First-principles data

| Crystal | Space group | Case | Theory | Remark | Mean atomic volume [Å^3/atom] | lab value |
|---|---|---|---|---|---|---|
| LiGaSSe | #8 | - | rVV10 | - | 20.8 | - |
| MgPt3In2 | P-3m1 | - | MACE-MPA-0 (machine-learned potential) | - | 17.5 | - |
| cubic CdSe | #216 | biaxial ε_∥ = +1.5%, (111) plane | bond-order (force field) | - | 28.1 | unstrained CdSe (P63mc): volume = 28.05 Å³/atom (diffraction) |
| MgZn2S2Se | #156 | - | PET-OMat-S (machine-learned potential) | - | 22.3 | - |
| BrI | #63 | - | HSE06+D3(BJ) | doubtful: it relaxed to a cell whose proportions differ from the given one's by over 8% | 35.7 | - |
| Sr2K2NiO2Te2 | #139 | - | HISS | not the ground state | 23.5 | - |
| AgPtSb | #216 | - | PET-MAD-S 1.6 (machine-learned potential) | - | 21.0 | - |
| Cu2GaBTe4 | I-4 | - | r2SCAN+D4 | - | 24.1 | - |
| ScWN3 | #11 | - | DFT (PBEsol) | - | 13.4 | - |
| Sc2VAlN | #123 | - | DFT (PBEsol) | - | 15.0 | - |
| Cs2Cd2SSe2 | C2/m | +1% biaxial strain in the (100) plane | DFT (PBEsol) | - | 32.9 | - |
| CdPb3S3Se | #47 | - | PET-OMAD-S (machine-learned potential) | - | 24.9 | - |
| PdAl | Pmmn | - | EAM (force field) | doubtful: it relaxed to a cell whose proportions differ from the given one's by over 8% | 15.7 | - |
| V2ReCuAs2 | #74 | - | optPBE-vdW | - | 15.1 | - |
| YWN3 | #26 | - | PET-MAD-S 1.6 (machine-learned potential) | - | 12.8 | - |
| CsK4CuO2Se | #123 | -0.75% strain applied along the [001] axis | r2SCAN+D3(BJ)-ATM | - | 28.5 | - |
| COS | #160 | at 4.5 gigapascals | HSE06+D3 | - | 16.4 | - |
| NbS2IBr | P-1 | - | MACE-MPA-0+D3(BJ) (machine-learned potential) | - | 25.5 | - |
| MgGeO3 | #11 | biaxial ε_∥ = +1.2%, (001) plane | r2SCAN+D3(BJ) | - | 12.0 | unstrained MgGeO3 (C2/c): volume = 10.88 Å³/atom (293 K, diffraction) |
| HfNb4Mo | #38 | - | HSE06 hybrid DFT | - | 18.1 | - |
| CaPbF6 | #225 | at 6 gigapascals | SevenNet-l3i5 (machine-learned potential) | - | 18.8 | - |
| ordered Ba0.5Sr0.5Ag2 | #71 | - | DFT (PBEsol) | - | 26.9 | - |
| orthorhombic CoSe2 | #58 | - | DFT (PBEsol) | - | 16.4 | CoSe2 (Pa-3): volume = 16.76 Å³/atom (diffraction) |
| CsVS2 | #15 | -1% strain applied along the [010] axis | SevenNet-l3i5 (machine-learned potential) | - | 31.9 | - |
| Ba2Ca2SiGeO8 | Pm | - | HSE06 hybrid DFT | - | 15.8 | - |
| Ba2Nb2O7 | #12 | at 8 gigapascals | AM05 | - | 14.9 | - |
| SrMgZnGa2 | #119 | - | mBEEF | - | 22.2 | - |
| SrC2 | #136 | - | rev-vdW-DF2 | - | 20.2 | SrC2 (I4/mmm): volume = 19.09 Å³/atom (diffraction) |
| K2MgSiTe4 | #82 | - | r2SCAN meta-GGA | - | 36.8 | - |
| ordered PbSbO2Br0.5Cl0.5 | #38 | -0.8% strain applied along the [001] axis | r2SCAN meta-GGA | - | 19.5 | - |
| ordered Ba2ZnSb1.5P0.5 | #8 | - | r2SCAN+rVV10 | - | 33.7 | - |
| Mo2WRu3Ni6 | C2/m | - | HSE06 hybrid DFT | - | 12.3 | - |